RuMnAs (space group P4/nmm) by the learned potential PET-OMATPES, at its own relaxed structure and not DFT's → mean atomic volume of the MLFF-optimized structure 16.13 Å3/atom, formation energy ΔE_f with structures relaxed and evaluated by a machine-learned interatomic potential -0.383 eV/atom, ML-potential decomposition energy (negative if stable, all structures relaxed with the same potential) 38 meV/atom [measured: RuMnAs (P-62m): volume = 14.76 Å³/atom (diffraction)]
Be4AgLi (space group F-43m) by r²SCAN → formation energy 0.0 eV/atom